Computed values

Crystal  Symmetry  System  experiment  Theory  Remark  Result
Cu3AgSO  #160  -  -  r2SCAN  -  transverse sound velocity v_t of the polycrystalline aggregate 1.293 km s⁻¹; Θ_D (elastic) 171.8 K
A7 Sb  -  substitutional silicon (SiSb), 1 in 32  -  PET-MAD-S 1.6 (machine-learned potential)  -  substitution energy E_sub 0.8 eV
4H-CdI2  -  2D slab, 1 layer  CdI2 (P63mc): smallest direct gap = 3.8 eV (at an unstated temperature, by optical reflectivity, on a single crystal)  PBEsol  -  calculated minimum direct energy gap 2.613 eV
Bi2Sb2S3Te3  -  2D slab  -  revPBE  doubtful  electron affinity χ 5.0 eV
orthorhombic MgGeN2  #33  (010)-oriented surface, 10.0 Å film  -  PBEsol  -  electron affinity χ 3.4 eV
orthorhombic PtGe  -  (010)-oriented surface, 3.7 Å film  -  PBEsol  -  electron work function 5.0 eV
CdNi3O4  Pm-3m  -  -  PBEsol  -  near-Fermi-level density of states (DOS, window half-width ≈ 0.4 eV) 0.685 states/eV per atom; spin polarization P close to the Fermi level -38.07 %; largest atomic spin magnetic moment 1.436 μB
MgCu2O3  Pmmn  (010) surface, 9.5 Å film  -  PET-OMat-S (machine-learned potential)  -  E_surf 1.3 J/m^2
fluorite-type NiSi2  -  -  -  PBE  -  near-Fermi-level density of states (DOS, window half-width ≈ 0.2 eV) 0.304 states/eV per atom; mean carrier speed at the Fermi energy 6.868 10⁵ m/s
cubic Mo4GaS8  -  (001)-oriented surface, 4.8 Å film  -  PBEsol  -  E_surf 0.6 J/m^2
matlockite PbFCl  -  -  a = 4.106, c = 7.23 Å (matlockite, 299 K, X-ray diffraction), density = 7.05 g/cm³ (tetragonal, 298 K)  PBEsol  -  cell parameter a 4.061 Å; lattice parameter c 7.186 Å; ρ_calc 7.331 g/cm^3; mean nearest-neighbour (NN) spacing 2.698 Å; shortest nearest-neighbor distance 2.519 Å
ZnGeN2  #166  neutral vacancy on the zinc sublattice (VZn), 28-atom cell, from the pure elements  -  r2SCAN  -  ΔE_f 2.6 eV
PbTe  #225  (110)-oriented surface, 18.1 Å film  bulk PbTe (cubic, Fm-3m): band gap = 0.29 eV (300 K)  LDA  -  calculated band gap 0.6 eV
Sr5Al9  #166  neutral vacancy on the strontium sublattice (VSr) (18-fold site), 28-atom cell, Sr-rich  -  PBE  -  ΔE_f 1.8 eV
MoNi  P4/nmm  -  -  PBE  -  ΔE_f 0.1 eV atom⁻¹
half-Heusler NiZnSb  -  (110)-oriented surface, 6.2 Å film  -  PBE  doubtful: it includes the strain energy of another functional's geometry  E_surf 1.1 J/m^2
Pb2MgSeTe2  #107  (110)-oriented surface, 6.3 Å film  -  PET-OMat-S (machine-learned potential)  -  E_surf 0.1 J/m^2
LuNi2Si2  #139  neutral antisite lutetium on the nickel sublattice (LuNi), under -1% of biaxial strain in the (001) plane, 25-atom cell, from the pure elements  -  r2SCAN  doubtful: it includes the strain energy of another functional's geometry  ΔE_f 3.1 eV
WMo3Te6S2  Pm  -  -  rev-vdW-DF2  -  average bond length from Te to its 3 closest atoms 2.730 Å; average bond length from S to its 3 closest atoms 2.431 Å
Ti2SeS  Pmm2  Br substituting for S, under +1.2% of biaxial strain in the (010) plane ({11-20} on the underlying hexagonal axes), 1 in 8  -  LDA  -  near-Fermi-level density of states (DOS, window half-width ≈ 0.4 eV) 0.365 states/eV per atom
Mg2Cd4ZnHgTe8  #44  -  -  PBE  -  cell parameter a 9.249 Å; b-axis length 9.255 Å; lattice parameter c 13.07 Å
B19 MoIr  -  (100)-oriented surface, 6.7 Å film  -  PET-MAD-S 1.6 (machine-learned potential)  -  E_surf 2.9 J/m^2
Bi2Sb4Se2Te7  #8  2D slab, 1 layer  -  PBE+D3(BJ)  -  mean nearest-neighbour (NN) spacing 2.972 Å; thickness d from the bottommost to the topmost atom 7.501 Å; cell parameter a 4.222 Å; b-axis length 21.94 Å
ScAlIn2O6  R3  -  -  PBEsol  doubtful  hole effective mass (harmonic mean over directions) 1.547 m_e